formula  symmetry  measured  functional  volume [Å3/atom]
rhombohedral Ge5Te4I  R-3m, #166  -  r²SCAN+rVV10  27.0
monoclinic NF7C  Cm, #8  -  r2SCAN meta-GGA  14.7
Al2SeO6  Pnnm  -  r2SCAN meta-GGA  9.4
rhombohedral AgPt2Ba  R-3m, #166  -  r2SCAN meta-GGA  25.5
3R-tantalum carbosulfide  -  -  vdW-DF-cx  15.7
rhombohedral copper antimony ditelluride  R3m, #160  -  r2SCAN meta-GGA  29.2
α-V2O5  Pmmn  volume = 12.80 Å³/atom (292 K, diffraction)  r²SCAN+rVV10  12.3
hexagonal Bi2Tl  P6/mmm, #191  -  r²SCAN+rVV10  31.2
tetragonal RhNaGeO4  P4_122, #91  -  r2SCAN meta-GGA  11.3
rhombohedral Zr4Ca3NaN8  R-3m, #166  -  r2SCAN meta-GGA  13.2
rhombohedral lutetium oxybromide  R-3m, #166  LuOBr (P4/nmm): volume = 19.73 Å³/atom (293 K, diffraction)  r²SCAN+rVV10  19.6
triclinic Sn2LaPbSiP3S12  P1, #1  -  r2SCAN meta-GGA  23.8
monoclinic BNH  Cm, #8  -  r²SCAN+rVV10  8.8
hexagonal Ru2Zr  P6_3/mmc, #194  volume = 16.23 Å³/atom (diffraction)  r2SCAN meta-GGA  16.4
tetragonal ordered Sr0.5Ca0.5MnBiH  P4mm, #99  -  HSE06 hybrid DFT  22.1
orthorhombic OsFePb2O6  Imma, #74  -  HSE06 hybrid DFT  13.7